DFT results

| Formula | Symmetry | Theory | Remark | Result | experiment |
|---|---|---|---|---|---|
| double perovskite EuO6SbSr2 | - | r²SCAN | without scattering by spins | lattice thermal conductivity along a at 300 K by the Boltzmann equation in r2SCAN 3.14 W/(m K); lattice thermal conductivity along b at 300 K by the Boltzmann equation in r2SCAN 3.00 W/(m K); lattice thermal conductivity along c at 300 K by the Boltzmann equation in r2SCAN 3.16 W/(m K); mean lattice thermal conductivity with one isotope of each element at 300 K by the Boltzmann equation in r2SCAN 3.09 W/(m K); lattice thermal conductivity in its best direction at 300 K by the Boltzmann equation in r2SCAN 3.17 W/(m K) | - |
| S2Sb | P21 | r²SCAN+rVV10 | - | lattice thermal conductivity along a at 300 K by the Boltzmann equation in r2SCAN 1.18 W/(m K); lattice thermal conductivity along b at 300 K by the Boltzmann equation in r2SCAN 0.99 W/(m K); lattice thermal conductivity along c at 300 K by the Boltzmann equation in r2SCAN 1.86 W/(m K); free path beyond which half of the heat is carried at 300 K by the Boltzmann equation in r2SCAN 28.7 nm; mean lattice thermal conductivity with one isotope of each element at 300 K by the Boltzmann equation in r2SCAN 1.34 W/(m K); share of the heat-carrying phonons' scattering that is by four-phonon collisions at 300 K by the Boltzmann equation in r2SCAN 8.0 % | - |
| BaIn2Sb4 | Pnma | r²SCAN | - | lattice thermal conductivity along a at 300 K by the Boltzmann equation in r2SCAN 0.68 W/(m K); lattice thermal conductivity along b at 300 K by the Boltzmann equation in r2SCAN 1.32 W/(m K); lattice thermal conductivity along c at 300 K by the Boltzmann equation in r2SCAN 0.44 W/(m K); free path beyond which half of the heat is carried at 300 K by the Boltzmann equation in r2SCAN 15.8 nm; mean lattice thermal conductivity with one isotope of each element at 300 K by the Boltzmann equation in r2SCAN 0.82 W/(m K); share of the heat-carrying phonons' scattering that is by four-phonon collisions at 300 K by the Boltzmann equation in r2SCAN 12.3 % | thermal conductivity 1.7 W/(m K) (298 K, total, ingot sample, p-type), thermal conductivity 1.7 W/(m K) (polycrystal, 298 K, ingot sample, total, approximate) |
| HfO8Sr6 | Fm-3m | r²SCAN | - | lattice thermal conductivity along a at 300 K by the Boltzmann equation in r2SCAN 4.84 W/(m K); lattice thermal conductivity along b at 300 K by the Boltzmann equation in r2SCAN 4.84 W/(m K); lattice thermal conductivity along c at 300 K by the Boltzmann equation in r2SCAN 4.84 W/(m K); free path beyond which half of the heat is carried at 300 K by the Boltzmann equation in r2SCAN 44.7 nm; mean lattice thermal conductivity with one isotope of each element at 300 K by the Boltzmann equation in r2SCAN 4.86 W/(m K); share of the heat-carrying phonons' scattering that is by four-phonon collisions at 300 K by the Boltzmann equation in r2SCAN 4.5 % | - |
| Cl2SSr2 | P-3m1 | r²SCAN+rVV10 | - | lattice thermal conductivity along a at 300 K by the Boltzmann equation in r2SCAN 1.46 W/(m K); lattice thermal conductivity along b at 300 K by the Boltzmann equation in r2SCAN 1.46 W/(m K); lattice thermal conductivity along c at 300 K by the Boltzmann equation in r2SCAN 1.33 W/(m K); free path beyond which half of the heat is carried at 300 K by the Boltzmann equation in r2SCAN 5.9 nm; mean lattice thermal conductivity with one isotope of each element at 300 K by the Boltzmann equation in r2SCAN 1.42 W/(m K); share of the heat-carrying phonons' scattering that is by four-phonon collisions at 300 K by the Boltzmann equation in r2SCAN 12.3 % | - |
| B4O7Pb | Pmn21 | r²SCAN+rVV10 | - | lattice thermal conductivity along a at 300 K by the Boltzmann equation in r2SCAN 7.89 W/(m K); lattice thermal conductivity along b at 300 K by the Boltzmann equation in r2SCAN 11.42 W/(m K); lattice thermal conductivity along c at 300 K by the Boltzmann equation in r2SCAN 11.74 W/(m K); free path beyond which half of the heat is carried at 300 K by the Boltzmann equation in r2SCAN 14.4 nm; mean lattice thermal conductivity with one isotope of each element at 300 K by the Boltzmann equation in r2SCAN 10.59 W/(m K); share of the heat-carrying phonons' scattering that is by four-phonon collisions at 300 K by the Boltzmann equation in r2SCAN 9.0 % | - |
| ordered In0.125Ga0.875As | F-43m | r²SCAN | - | lattice thermal conductivity along a at 300 K by the Boltzmann equation in r2SCAN 24.94 W/(m K); lattice thermal conductivity along b at 300 K by the Boltzmann equation in r2SCAN 24.94 W/(m K); lattice thermal conductivity along c at 300 K by the Boltzmann equation in r2SCAN 24.94 W/(m K); free path beyond which half of the heat is carried at 300 K by the Boltzmann equation in r2SCAN 259.1 nm; mean lattice thermal conductivity with one isotope of each element at 300 K by the Boltzmann equation in r2SCAN 25.43 W/(m K); share of the heat-carrying phonons' scattering that is by four-phonon collisions at 300 K by the Boltzmann equation in r2SCAN 9.6 % | - |
| Gd3InO6 | R-3 | r²SCAN | without scattering by spins | lattice thermal conductivity along a at 300 K by the Boltzmann equation in r2SCAN 11.12 W/(m K); lattice thermal conductivity along b at 300 K by the Boltzmann equation in r2SCAN 11.12 W/(m K); lattice thermal conductivity along c at 300 K by the Boltzmann equation in r2SCAN 9.69 W/(m K); mean lattice thermal conductivity with one isotope of each element at 300 K by the Boltzmann equation in r2SCAN 10.71 W/(m K); lattice thermal conductivity in its best direction at 300 K by the Boltzmann equation in r2SCAN 11.12 W/(m K) | - |
| orthorhombic LaGaO3 | Pnma | r²SCAN | - | lattice thermal conductivity along a at 300 K by the Boltzmann equation in r2SCAN 4.97 W/(m K); lattice thermal conductivity along b at 300 K by the Boltzmann equation in r2SCAN 3.91 W/(m K); lattice thermal conductivity along c at 300 K by the Boltzmann equation in r2SCAN 5.27 W/(m K); free path beyond which half of the heat is carried at 300 K by the Boltzmann equation in r2SCAN 27.2 nm; mean lattice thermal conductivity with one isotope of each element at 300 K by the Boltzmann equation in r2SCAN 4.74 W/(m K); share of the heat-carrying phonons' scattering that is by four-phonon collisions at 300 K by the Boltzmann equation in r2SCAN 9.2 % | - |
| BaZn2Si2O7 | Cmcm | r²SCAN | - | lattice thermal conductivity along a at 300 K by the Boltzmann equation in r2SCAN 3.39 W/(m K); lattice thermal conductivity along b at 300 K by the Boltzmann equation in r2SCAN 1.98 W/(m K); lattice thermal conductivity along c at 300 K by the Boltzmann equation in r2SCAN 2.91 W/(m K); free path beyond which half of the heat is carried at 300 K by the Boltzmann equation in r2SCAN 26.3 nm; mean lattice thermal conductivity with one isotope of each element at 300 K by the Boltzmann equation in r2SCAN 2.78 W/(m K); share of the heat-carrying phonons' scattering that is by four-phonon collisions at 300 K by the Boltzmann equation in r2SCAN 11.0 % | - |
| In8As7P | F-43m | r²SCAN+rVV10 | - | lattice thermal conductivity along a at 300 K by the Boltzmann equation in r2SCAN 26.64 W/(m K); lattice thermal conductivity along b at 300 K by the Boltzmann equation in r2SCAN 26.64 W/(m K); lattice thermal conductivity along c at 300 K by the Boltzmann equation in r2SCAN 26.64 W/(m K); free path beyond which half of the heat is carried at 300 K by the Boltzmann equation in r2SCAN 578.1 nm; mean lattice thermal conductivity with one isotope of each element at 300 K by the Boltzmann equation in r2SCAN 26.75 W/(m K); share of the heat-carrying phonons' scattering that is by four-phonon collisions at 300 K by the Boltzmann equation in r2SCAN 26.0 % | - |
| rhombohedral Al4C3 | R-3m | r²SCAN | - | lattice thermal conductivity along a at 300 K by the Boltzmann equation in r2SCAN 28.53 W/(m K); lattice thermal conductivity along b at 300 K by the Boltzmann equation in r2SCAN 28.53 W/(m K); lattice thermal conductivity along c at 300 K by the Boltzmann equation in r2SCAN 28.29 W/(m K); free path beyond which half of the heat is carried at 300 K by the Boltzmann equation in r2SCAN 53.9 nm; mean lattice thermal conductivity with one isotope of each element at 300 K by the Boltzmann equation in r2SCAN 28.50 W/(m K); share of the heat-carrying phonons' scattering that is by four-phonon collisions at 300 K by the Boltzmann equation in r2SCAN 4.0 % | - |
| AuO6Sc3 | P-1 | r²SCAN | - | lattice thermal conductivity along a at 300 K by the Boltzmann equation in r2SCAN 9.01 W/(m K); lattice thermal conductivity along b at 300 K by the Boltzmann equation in r2SCAN 8.01 W/(m K); lattice thermal conductivity along c at 300 K by the Boltzmann equation in r2SCAN 5.75 W/(m K); free path beyond which half of the heat is carried at 300 K by the Boltzmann equation in r2SCAN 40.4 nm; mean lattice thermal conductivity with one isotope of each element at 300 K by the Boltzmann equation in r2SCAN 7.48 W/(m K); share of the heat-carrying phonons' scattering that is by four-phonon collisions at 300 K by the Boltzmann equation in r2SCAN 5.2 % | - |
| andalusite (Al2O5Si) | - | r²SCAN+rVV10 | - | lattice thermal conductivity along a at 300 K by the Boltzmann equation in r2SCAN 8.10 W/(m K); lattice thermal conductivity along b at 300 K by the Boltzmann equation in r2SCAN 14.65 W/(m K); lattice thermal conductivity along c at 300 K by the Boltzmann equation in r2SCAN 16.31 W/(m K); free path beyond which half of the heat is carried at 300 K by the Boltzmann equation in r2SCAN 56.8 nm; mean lattice thermal conductivity with one isotope of each element at 300 K by the Boltzmann equation in r2SCAN 13.08 W/(m K); share of the heat-carrying phonons' scattering that is by four-phonon collisions at 300 K by the Boltzmann equation in r2SCAN 7.5 % | thermal conductivity 11 W/(m K) (andalusite, 273 K) |
| GeKS4Y | P21 | r²SCAN | - | lattice thermal conductivity along a at 300 K by the Boltzmann equation in r2SCAN 1.33 W/(m K); lattice thermal conductivity along b at 300 K by the Boltzmann equation in r2SCAN 1.14 W/(m K); lattice thermal conductivity along c at 300 K by the Boltzmann equation in r2SCAN 0.53 W/(m K); free path beyond which half of the heat is carried at 300 K by the Boltzmann equation in r2SCAN 13.4 nm; mean lattice thermal conductivity with one isotope of each element at 300 K by the Boltzmann equation in r2SCAN 0.98 W/(m K); share of the heat-carrying phonons' scattering that is by four-phonon collisions at 300 K by the Boltzmann equation in r2SCAN 13.9 % | - |
| stannite Cu2SiTe4Zn | I-42m | r²SCAN+rVV10 | - | lattice thermal conductivity along a at 300 K by the Boltzmann equation in r2SCAN 10.02 W/(m K); lattice thermal conductivity along b at 300 K by the Boltzmann equation in r2SCAN 10.02 W/(m K); lattice thermal conductivity along c at 300 K by the Boltzmann equation in r2SCAN 8.03 W/(m K); free path beyond which half of the heat is carried at 300 K by the Boltzmann equation in r2SCAN 154.6 nm; mean lattice thermal conductivity with one isotope of each element at 300 K by the Boltzmann equation in r2SCAN 9.60 W/(m K); share of the heat-carrying phonons' scattering that is by four-phonon collisions at 300 K by the Boltzmann equation in r2SCAN 17.0 % | - |
| wolframite-type NbO4Sc | P2/c | r²SCAN | - | lattice thermal conductivity along a at 300 K by the Boltzmann equation in r2SCAN 8.79 W/(m K); lattice thermal conductivity along b at 300 K by the Boltzmann equation in r2SCAN 5.70 W/(m K); lattice thermal conductivity along c at 300 K by the Boltzmann equation in r2SCAN 10.46 W/(m K); free path beyond which half of the heat is carried at 300 K by the Boltzmann equation in r2SCAN 22.8 nm; mean lattice thermal conductivity with one isotope of each element at 300 K by the Boltzmann equation in r2SCAN 8.32 W/(m K); share of the heat-carrying phonons' scattering that is by four-phonon collisions at 300 K by the Boltzmann equation in r2SCAN 3.7 % | - |
| ordered GeSe0.75S0.25 | P-1 | r²SCAN+D4 | - | lattice thermal conductivity along a at 300 K by the Boltzmann equation in r2SCAN 4.68 W/(m K); lattice thermal conductivity along b at 300 K by the Boltzmann equation in r2SCAN 4.86 W/(m K); lattice thermal conductivity along c at 300 K by the Boltzmann equation in r2SCAN 1.97 W/(m K); share of the heat-carrying phonons' scattering that is by four-phonon collisions at 300 K by the Boltzmann equation in r2SCAN 11.0 %; free path beyond which half of the heat is carried at 300 K by the Boltzmann equation in r2SCAN 34.0 nm; mean lattice thermal conductivity with one isotope of each element at 300 K by the Boltzmann equation in r2SCAN 4.03 W/(m K) | - |
| Bi2Mg2Yb | P-3m1 | r²SCAN | without scattering by electrons | lattice thermal conductivity along a at 300 K by the Boltzmann equation in r2SCAN 3.41 W/(m K); lattice thermal conductivity along b at 300 K by the Boltzmann equation in r2SCAN 3.41 W/(m K); lattice thermal conductivity along c at 300 K by the Boltzmann equation in r2SCAN 4.57 W/(m K); mean lattice thermal conductivity with one isotope of each element at 300 K by the Boltzmann equation in r2SCAN 3.84 W/(m K); lattice thermal conductivity in its best direction at 300 K by the Boltzmann equation in r2SCAN 4.57 W/(m K) | thermal conductivity 2.8 W/(m K) (polycrystal, 95% dense, 295 K, less the electrons' part, laser flash) |
| AsInTeZn | R3m | r²SCAN+rVV10 | - | lattice thermal conductivity along a at 300 K by the Boltzmann equation in r2SCAN 13.22 W/(m K); lattice thermal conductivity along b at 300 K by the Boltzmann equation in r2SCAN 13.22 W/(m K); lattice thermal conductivity along c at 300 K by the Boltzmann equation in r2SCAN 10.54 W/(m K); free path beyond which half of the heat is carried at 300 K by the Boltzmann equation in r2SCAN 198.7 nm; mean lattice thermal conductivity with one isotope of each element at 300 K by the Boltzmann equation in r2SCAN 12.51 W/(m K); share of the heat-carrying phonons' scattering that is by four-phonon collisions at 300 K by the Boltzmann equation in r2SCAN 15.2 % | - |
| chalcopyrite As2MgSi | I-42d | r²SCAN | - | lattice thermal conductivity along a at 300 K by the Boltzmann equation in r2SCAN 21.06 W/(m K); lattice thermal conductivity along b at 300 K by the Boltzmann equation in r2SCAN 21.06 W/(m K); lattice thermal conductivity along c at 300 K by the Boltzmann equation in r2SCAN 21.37 W/(m K); free path beyond which half of the heat is carried at 300 K by the Boltzmann equation in r2SCAN 233.7 nm; mean lattice thermal conductivity with one isotope of each element at 300 K by the Boltzmann equation in r2SCAN 21.40 W/(m K); share of the heat-carrying phonons' scattering that is by four-phonon collisions at 300 K by the Boltzmann equation in r2SCAN 10.3 % | - |
| Ag2BeSiTe4 | I-4 | r²SCAN | - | lattice thermal conductivity along a at 300 K by the Boltzmann equation in r2SCAN 1.65 W/(m K); lattice thermal conductivity along b at 300 K by the Boltzmann equation in r2SCAN 1.65 W/(m K); lattice thermal conductivity along c at 300 K by the Boltzmann equation in r2SCAN 1.39 W/(m K); free path beyond which half of the heat is carried at 300 K by the Boltzmann equation in r2SCAN 54.9 nm; mean lattice thermal conductivity with one isotope of each element at 300 K by the Boltzmann equation in r2SCAN 1.58 W/(m K); share of the heat-carrying phonons' scattering that is by four-phonon collisions at 300 K by the Boltzmann equation in r2SCAN 20.0 % | - |
| Li2Ba2ThS5 | C2/m | r²SCAN+rVV10 | - | lattice thermal conductivity along a at 300 K by the Boltzmann equation in r2SCAN 1.73 W/(m K); lattice thermal conductivity along b at 300 K by the Boltzmann equation in r2SCAN 3.60 W/(m K); lattice thermal conductivity along c at 300 K by the Boltzmann equation in r2SCAN 1.29 W/(m K); free path beyond which half of the heat is carried at 300 K by the Boltzmann equation in r2SCAN 27.6 nm; mean lattice thermal conductivity with one isotope of each element at 300 K by the Boltzmann equation in r2SCAN 2.29 W/(m K); share of the heat-carrying phonons' scattering that is by four-phonon collisions at 300 K by the Boltzmann equation in r2SCAN 10.5 % | - |
| MgNb2O6 | Pbcn | r²SCAN | - | lattice thermal conductivity along a at 300 K by the Boltzmann equation in r2SCAN 5.24 W/(m K); lattice thermal conductivity along b at 300 K by the Boltzmann equation in r2SCAN 4.95 W/(m K); lattice thermal conductivity along c at 300 K by the Boltzmann equation in r2SCAN 8.18 W/(m K); free path beyond which half of the heat is carried at 300 K by the Boltzmann equation in r2SCAN 36.5 nm; mean lattice thermal conductivity with one isotope of each element at 300 K by the Boltzmann equation in r2SCAN 6.17 W/(m K); share of the heat-carrying phonons' scattering that is by four-phonon collisions at 300 K by the Boltzmann equation in r2SCAN 3.4 % | - |
| S2Sc2Te | P-3m1 | r²SCAN+rVV10 | - | lattice thermal conductivity along a at 300 K by the Boltzmann equation in r2SCAN 1.75 W/(m K); lattice thermal conductivity along b at 300 K by the Boltzmann equation in r2SCAN 1.75 W/(m K); lattice thermal conductivity along c at 300 K by the Boltzmann equation in r2SCAN 2.24 W/(m K); free path beyond which half of the heat is carried at 300 K by the Boltzmann equation in r2SCAN 10.8 nm; mean lattice thermal conductivity with one isotope of each element at 300 K by the Boltzmann equation in r2SCAN 1.92 W/(m K); share of the heat-carrying phonons' scattering that is by four-phonon collisions at 300 K by the Boltzmann equation in r2SCAN 10.0 % | - |
| Al6O12SSr4 | I-43m | r²SCAN | - | lattice thermal conductivity along a at 300 K by the Boltzmann equation in r2SCAN 1.79 W/(m K); lattice thermal conductivity along b at 300 K by the Boltzmann equation in r2SCAN 1.79 W/(m K); lattice thermal conductivity along c at 300 K by the Boltzmann equation in r2SCAN 1.79 W/(m K); free path beyond which half of the heat is carried at 300 K by the Boltzmann equation in r2SCAN 2.4 nm; mean lattice thermal conductivity with one isotope of each element at 300 K by the Boltzmann equation in r2SCAN 1.81 W/(m K); share of the heat-carrying phonons' scattering that is by four-phonon collisions at 300 K by the Boltzmann equation in r2SCAN 24.5 % | - |
| La3Cu3Bi4 | I-43d | r²SCAN | - | lattice thermal conductivity along a at 300 K by the Boltzmann equation in r2SCAN 2.36 W/(m K); lattice thermal conductivity along b at 300 K by the Boltzmann equation in r2SCAN 2.36 W/(m K); lattice thermal conductivity along c at 300 K by the Boltzmann equation in r2SCAN 2.36 W/(m K); free path beyond which half of the heat is carried at 300 K by the Boltzmann equation in r2SCAN 30.2 nm; mean lattice thermal conductivity with one isotope of each element at 300 K by the Boltzmann equation in r2SCAN 2.38 W/(m K); share of the heat-carrying phonons' scattering that is by four-phonon collisions at 300 K by the Boltzmann equation in r2SCAN 5.5 % | - |
| CuHgIS | Pna21 | r²SCAN | - | lattice thermal conductivity along a at 300 K by the Boltzmann equation in r2SCAN 0.41 W/(m K); lattice thermal conductivity along b at 300 K by the Boltzmann equation in r2SCAN 0.30 W/(m K); lattice thermal conductivity along c at 300 K by the Boltzmann equation in r2SCAN 0.43 W/(m K); free path beyond which half of the heat is carried at 300 K by the Boltzmann equation in r2SCAN 10.1 nm; mean lattice thermal conductivity with one isotope of each element at 300 K by the Boltzmann equation in r2SCAN 0.38 W/(m K); share of the heat-carrying phonons' scattering that is by four-phonon collisions at 300 K by the Boltzmann equation in r2SCAN 32.0 % | - |
| ullmannite-type BiIrSe | - | r²SCAN+rVV10 | - | lattice thermal conductivity along a at 300 K by the Boltzmann equation in r2SCAN 13.93 W/(m K); lattice thermal conductivity along b at 300 K by the Boltzmann equation in r2SCAN 13.93 W/(m K); lattice thermal conductivity along c at 300 K by the Boltzmann equation in r2SCAN 13.93 W/(m K); free path beyond which half of the heat is carried at 300 K by the Boltzmann equation in r2SCAN 129.6 nm; mean lattice thermal conductivity with one isotope of each element at 300 K by the Boltzmann equation in r2SCAN 14.03 W/(m K); share of the heat-carrying phonons' scattering that is by four-phonon collisions at 300 K by the Boltzmann equation in r2SCAN 2.6 % | - |
| AlGeP | R3m | r²SCAN | - | lattice thermal conductivity along a at 300 K by the Boltzmann equation in r2SCAN 54.81 W/(m K); lattice thermal conductivity along b at 300 K by the Boltzmann equation in r2SCAN 54.81 W/(m K); lattice thermal conductivity along c at 300 K by the Boltzmann equation in r2SCAN 27.27 W/(m K); free path beyond which half of the heat is carried at 300 K by the Boltzmann equation in r2SCAN 157.4 nm; mean lattice thermal conductivity with one isotope of each element at 300 K by the Boltzmann equation in r2SCAN 49.10 W/(m K); share of the heat-carrying phonons' scattering that is by four-phonon collisions at 300 K by the Boltzmann equation in r2SCAN 7.1 % | - |
| Cd2OTe | I-42d | r²SCAN+rVV10 | without scattering by electrons | lattice thermal conductivity along a at 300 K by the Boltzmann equation in r2SCAN 2.05 W/(m K); lattice thermal conductivity along b at 300 K by the Boltzmann equation in r2SCAN 2.05 W/(m K); lattice thermal conductivity along c at 300 K by the Boltzmann equation in r2SCAN 1.88 W/(m K); mean lattice thermal conductivity with one isotope of each element at 300 K by the Boltzmann equation in r2SCAN 2.01 W/(m K); lattice thermal conductivity in its best direction at 300 K by the Boltzmann equation in r2SCAN 2.05 W/(m K) | - |
| Cu2SSe2Si | Cmc21 | r²SCAN | - | lattice thermal conductivity along a at 300 K by the Boltzmann equation in r2SCAN 3.99 W/(m K); lattice thermal conductivity along b at 300 K by the Boltzmann equation in r2SCAN 3.99 W/(m K); lattice thermal conductivity along c at 300 K by the Boltzmann equation in r2SCAN 4.71 W/(m K); free path beyond which half of the heat is carried at 300 K by the Boltzmann equation in r2SCAN 198.4 nm; mean lattice thermal conductivity with one isotope of each element at 300 K by the Boltzmann equation in r2SCAN 4.27 W/(m K); share of the heat-carrying phonons' scattering that is by four-phonon collisions at 300 K by the Boltzmann equation in r2SCAN 13.1 % | - |